DFT results

BaMgO2 in P4/nmm | BEEF-vdW | volume 16 A^3/atom
SnInAl2Cu2Sc2 in Cmmm, no. 65, +1.5% biaxial strain in the (100) plane | PET-MAD-S 1.6 (machine-learned potential) | volume 18 A^3/atom
B2 AgSc in Pm-3m, +1% biaxial strain in the (001) plane | LDA | volume 19 A^3/atom; vs measured: unstrained AgSc (Pm-3m): volume 19.86 Å³/atom (diffraction)
Cu2CdSiSSe3 in Cm | PBEsol | volume 21 A^3/atom
NiCaO in P42/mmc, no. 131 | PBEsol | volume 14 A^3/atom
SiSe2 in P-3m1, no. 164 | rev-vdW-DF2 | volume 22 A^3/atom; vs measured: SiSe2 (Ibam): volume 28.28 Å³/atom (diffraction)
Ba2LaCoO6 in Fm-3m | PBEsol | volume 14 A^3/atom
C6H6BIO2 in P-1, no. 2, at 0.5 GPa | PET-OMat-S+D3(BJ) (machine-learned potential) | volume 11 A^3/atom; vs measured: C6H6BIO2 (P-1) at ambient pressure: volume 12.37 Å³/atom (193 K, diffraction)
Sn6AgNi in R-3, no. 148 | PET-OMat-S (machine-learned potential) | volume 25 A^3/atom
TaLaMg2O6 in R-3, no. 148, +2% uniaxial strain along [11-20] | PBEsol | volume 13 A^3/atom
AgInTe2 in Pmn21 | PBEsol | volume 33 A^3/atom; vs measured: AgInTe2 (I-42d): volume 33.02 Å³/atom (diffraction)
AgCuTiF8 in P3m1, no. 156 | PBEsol | volume 13 A^3/atom
ZrSnPt3Se10 in P3m1, +0.8% biaxial strain in the (0001) plane | r2SCAN+D3(BJ) | volume 23 A^3/atom
zinc-blende CdTe in F-43m | r²SCAN | volume 35 A^3/atom; vs measured: volume 34.01 Å³/atom (diffraction)
CsCl-type InPd, -3% biaxial strain in the (111) plane | HSE06 | volume 17 A^3/atom
AgPt4Ba in F-43m, no. 216 | PET-OMat-S (machine-learned potential) | volume 20 A^3/atom
TiTa5Si8 in Amm2, no. 38 | PBEsol | volume 15 A^3/atom
TlSbF6 in R-3, no. 148 | MS2 | volume 16 A^3/atom
Cu4TaMg in F-43m, no. 216, +0.75% biaxial strain in the (001) plane | PET-MAD-S 1.6 (machine-learned potential) | volume 14 A^3/atom
Al9NiRu2Ti4 in P4mm, no. 99, +1% uniaxial strain along [001] | PBEsol | volume 15 A^3/atom
TaO2 in Fm-3m, no. 225 | r²SCAN | volume 10 A^3/atom; vs measured: TaO2 (I41/a): volume 11.31 Å³/atom (diffraction)
PtSeO4 in Cmcm, no. 63, at 7.5 GPa | LDA | volume 11 A^3/atom
W2Ca6N6O in R-3, no. 148 | PET-OMat-S (machine-learned potential) | volume 17 A^3/atom
Hf3Nb3Ge2Si in P-62m | mBEEF | volume 18 A^3/atom
TiSe2 in R3m, no. 160 | GFN1-xTB (tight binding) (remark: doubtful: it relaxed to a cell whose proportions differ from the given one's by over 8%) | volume 19 A^3/atom; vs measured: TiSe2 (P-3m1): volume 21.80 Å³/atom (diffraction)
AlHf7C2N2 in Pmm2, no. 25, +3% biaxial strain in the (001) plane | PBEsol | volume 16 A^3/atom
CuPtSr2 in P63/mmc, no. 194 | HSE06 | volume 33 A^3/atom
NaTaS3 in Pnma, at 3 GPa | PBEsol | volume 19 A^3/atom
In7PdBa2 in P-4m2, no. 115 | r²SCAN | volume 29 A^3/atom
Ta7Co6 in R-3m, +1% biaxial strain in the (0001) plane | EAM (force field) | volume 15 A^3/atom
Ti8C2N3 in C2/m, no. 12 | CHGNet 0.3.0 (machine-learned potential) | volume 12 A^3/atom
Mo2O3 in R-3c, no. 167, -1% uniaxial strain along [11-20] | r²SCAN | volume 10 A^3/atom